Relaxed structures from a DFT study of interstitial Ni in Pb2ZrTiO6 (R3m)

They can include metastable forms and reference structures, such as a clean host or a free molecule. Learned potentials proposed many of the starting structures, and made any amorphous part.

A periodic cell (NiO36Pb12Ti6Zr6, charge +1, net moment 1 μB), relaxed in DD-RSH-CAM with forces of up to 0.11 eV/Å left:
61
Lattice="5.7339 -6.621 -4.7477 -2.867 8.2762 -4.7477 5.7339 6.621 4.7477" pbc="T T T"
O 4.236 2.46 -7.633
Ni 1.361 4.1 -6.387
Ti 2.864 1.609 -6.221
O 4.33 5.808 -5.358
O 5.648 -1.684 -5.29
O 4.281 0.81 -5.318
O 2.851 3.236 -5.263
O 1.359 5.817 -5.271
O 7.152 5.785 -5.303
Pb 2.976 8.183 -4.771
Pb 2.98 -1.657 -4.734
Pb 5.661 3.408 -4.749
Zr 5.723 0.065 -3.868
Zr 2.783 4.939 -3.907
Zr 8.545 5.018 -3.847
O 4.197 -0.871 -2.872
O 7.22 -0.879 -2.891
O 5.687 1.781 -2.874
O 4.313 4.059 -2.9
O 7.027 4.119 -2.862
O 2.878 6.692 -2.891
O 8.624 6.738 -2.859
O 4.225 9.012 -2.908
Pb 6.251 -3.044 -2.788
O 1.336 4.088 -2.789
O 1.542 9.02 -2.844
O 7.206 9.042 -2.826
Pb 8.645 1.69 -2.407
Pb 2.942 1.823 -2.441
Pb -0.018 6.536 -2.414
Pb 5.673 6.664 -2.383
Ti 2.864 -1.593 -1.471
Ti 8.694 -1.639 -1.476
Ti 0.023 3.306 -1.483
Ti 5.755 3.32 -1.495
Ti 2.797 8.263 -1.521
O 8.569 0.001 -0.592
O 4.268 2.499 -0.595
O 7.129 2.49 -0.58
O 10 2.478 -0.572
O 5.639 4.953 -0.562
O 1.44 7.413 -0.585
O 4.286 7.442 -0.568
O 7.185 7.386 -0.562
O 2.922 9.893 -0.563
O 4.274 12.44 -0.563
O 2.821 -0.003 -0.548
O 1.361 2.478 -0.516
Pb 3.026 5.055 -0.074
Pb 0.13 0.089 0.023
Pb 5.364 9.748 0.054
Zr 8.595 1.62 0.826
Zr 2.964 1.616 0.879
Zr 5.79 6.589 0.906
O 8.539 3.345 1.918
O 2.849 3.407 1.86
O 4.206 5.735 1.869
O 7.225 5.672 1.901
O 5.668 8.342 1.909
O 4.317 10.714 1.898
Pb 5.918 3.329 2.346

A periodic cell (NiO36Pb12Ti6Zr6, charge +2, net moment 2 μB), relaxed in DD-RSH-CAM:
61
Lattice="5.7339 -6.621 -4.7477 -2.867 8.2762 -4.7477 5.7339 6.621 4.7477" pbc="T T T"
O 4.222 2.403 -7.607
Ni 1.341 4.08 -6.432
Ti 2.93 1.595 -6.233
O 4.255 0.802 -5.275
O 2.774 3.248 -5.305
O 1.346 5.747 -5.313
O 7.134 5.748 -5.31
O 4.324 5.777 -5.329
O 5.654 -1.706 -5.244
Pb 3.038 -1.612 -4.761
Pb 5.731 3.465 -4.774
Pb 2.925 8.196 -4.769
Zr 5.755 0.085 -3.874
Zr 2.825 4.941 -3.906
Zr 8.563 5.055 -3.859
O 4.187 -0.851 -2.87
O 7.188 -0.929 -2.858
O 4.285 4.022 -2.897
O 7.021 4.113 -2.875
O 2.762 6.672 -2.886
O 4.183 8.988 -2.917
O 5.646 1.765 -2.842
O 1.29 4.077 -2.805
O 8.521 6.746 -2.843
O 1.5 9.013 -2.835
O 7.148 9.073 -2.829
Pb 6.301 -2.97 -2.729
Pb 3.051 1.792 -2.48
Pb 8.716 1.754 -2.467
Pb 0.182 6.635 -2.448
Pb 5.796 6.744 -2.399
Ti 2.846 -1.576 -1.482
Ti 8.717 -1.61 -1.493
Ti 5.761 3.327 -1.511
Ti 2.868 8.293 -1.5
Ti 0.047 3.33 -1.435
O 8.585 -0.026 -0.582
O 4.249 2.511 -0.577
O 7.106 2.488 -0.574
O 9.984 2.465 -0.588
O 5.607 4.945 -0.561
O 1.431 7.429 -0.57
O 7.177 7.365 -0.554
O 4.276 7.452 -0.563
O 2.928 9.896 -0.55
O 2.845 -0.025 -0.526
O 1.329 2.455 -0.478
O 4.256 12.452 -0.548
Pb 3.098 5.013 -0.13
Pb 0.1 0.133 0.008
Pb 5.44 9.788 0.192
Zr 8.537 1.627 0.756
Zr 2.943 1.612 0.874
Zr 5.813 6.566 0.879
O 8.557 3.307 1.931
O 2.783 3.394 1.857
O 7.224 5.649 1.912
O 4.208 5.705 1.874
O 5.612 8.331 1.873
O 4.277 10.652 1.883
Pb 5.916 3.337 2.344

A periodic cell (NiO36Pb12Ti6Zr6, charge +4), relaxed in DD-RSH-CAM with forces of up to 0.11 eV/Å left:
61
Lattice="5.7339 -6.621 -4.7477 -2.867 8.2762 -4.7477 5.7339 6.621 4.7477" pbc="T T T"
O 3.037 0.117 -7.658
O 1.621 2.506 -7.608
O 4.344 2.466 -7.644
Ti 2.83 1.72 -6.252
O 4.354 0.88 -5.373
O 5.865 -1.628 -5.313
O 3.018 3.353 -5.34
O 1.413 5.739 -5.33
O 7.174 5.744 -5.318
O 4.36 5.925 -5.271
Pb 5.556 3.291 -4.915
Pb -2.518 8.208 -4.628
Zr 5.524 -0.052 -3.958
Zr 8.639 4.946 -3.909
Zr 2.839 5.015 -3.871
O 7.242 3.837 -2.955
O 4.358 8.929 -2.983
O 7.29 -0.562 -2.888
O 5.643 1.755 -2.924
O 1.452 3.965 -2.867
O 4.462 4.18 -2.882
O -1.185 4.254 -2.924
O 1.615 9.183 -2.854
O 4.229 -0.945 -2.842
Pb 7.8 1.691 -2.75
O 2.868 6.722 -2.833
Pb 5.511 6.779 -2.602
Pb -0.185 6.639 -2.544
Pb 5.635 -3.35 -2.428
Pb 2.777 1.704 -2.421
Ti 0.128 3.404 -1.552
Ti 8.657 -1.743 -1.473
Ti 2.899 -1.587 -1.528
Ti 5.585 3.384 -1.525
Ti 2.876 8.344 -1.509
O 8.856 0.051 -0.661
O 7.138 2.384 -0.687
O 10.125 2.401 -0.7
O 4.372 7.444 -0.659
O 1.473 2.527 -0.586
O 4.298 2.537 -0.589
O 5.864 4.931 -0.563
O 3.144 9.996 -0.64
O 4.331 12.48 -0.602
O 2.871 -0.003 -0.545
O 7.255 7.533 -0.545
O 1.595 7.683 -0.36
Pb 8.438 4.835 -0.094
Pb 5.659 10.049 -0.132
Pb 5.698 0.059 -0.024
Pb 2.745 5.2 -0.045
Zr 5.84 6.624 0.689
Zr 8.667 1.641 0.804
Zr 2.951 1.797 0.893
O 8.578 3.373 1.796
O 7.304 5.753 1.806
O 2.861 3.576 1.858
O 5.669 8.296 1.944
O 4.331 5.952 1.962
Pb 5.863 3.386 2.314
Ni 4.375 7.492 2.996

A periodic cell (NiO36Pb12Ti6Zr6), relaxed in DD-RSH-CAM with forces of up to 0.19 eV/Å left:
61
Lattice="5.7339 -6.621 -4.7477 -2.867 8.2762 -4.7477 5.7339 6.621 4.7477" pbc="T T T"
O 4.244 2.256 -7.689
Ti 2.876 1.665 -6.244
O 5.745 -1.795 -5.31
O 4.287 0.787 -5.335
O 2.887 3.279 -5.347
O 1.362 5.779 -5.258
O 4.149 5.864 -5.331
O 6.96 5.715 -5.154
Pb 5.91 3.412 -4.873
Pb 0.119 3.133 -4.751
Pb 2.996 8.147 -4.811
Zr 5.633 0.019 -3.855
Zr 2.922 4.886 -3.901
Zr 8.694 4.901 -3.894
O 7.162 -0.971 -2.97
O 7.181 3.92 -2.968
O 1.41 3.949 -2.886
O 4.463 4.102 -2.876
O 1.388 8.894 -2.868
O 7.263 8.975 -2.903
O 4.159 9.098 -2.88
O 4.238 -0.973 -2.816
O 5.778 1.677 -2.773
O 2.854 6.648 -2.846
O 8.502 6.59 -2.847
Pb 2.496 1.481 -2.552
Pb 5.986 6.557 -2.559
Pb 5.909 -3.149 -2.522
Pb 8.446 1.653 -2.473
Pb -0.005 6.85 -2.525
Pb 3.33 11.383 -2.44
Ti 5.716 3.259 -1.556
Ti 2.913 8.242 -1.559
Ti 2.964 -1.69 -1.498
Ti 8.639 -1.687 -1.498
Ti -0.079 3.258 -1.52
O 6.072 5.027 -0.798
O 2.799 -0.048 -0.609
O 1.385 2.375 -0.589
O 10.032 2.385 -0.589
O 7.198 2.521 -0.587
Pb 2.437 5.206 -0.573
O 1.434 7.369 -0.584
O 4.232 7.413 -0.558
O 7.178 7.524 -0.575
O 2.804 9.874 -0.618
O 4.263 12.429 -0.578
O 8.411 -0.035 -0.534
O 4.374 2.588 -0.429
Pb 0.1 -0.071 -0.067
Pb 8.463 4.905 -0.1
Zr 2.874 1.62 0.81
Zr 8.694 1.58 0.814
Zr 5.621 6.46 0.779
Ni 4.213 4.068 0.945
O 7.258 5.761 1.77
O 5.813 8.244 1.835
O 8.497 3.337 1.881
O 4.395 10.568 1.861
O 2.699 3.239 2.046
O 4.205 5.707 2.086
